Crystal & Space group & Theory & Volume per atom [Å3/atom] & experiment \\
\hline
AlB2-type manganese diboride & - & B3LYP & 8.4 & volume = 7.93 Å³/atom (diffraction) \\
SrAuSi$_{3}$ & I4mm, tetragonal & HSE06+D3 & 18.4 & - \\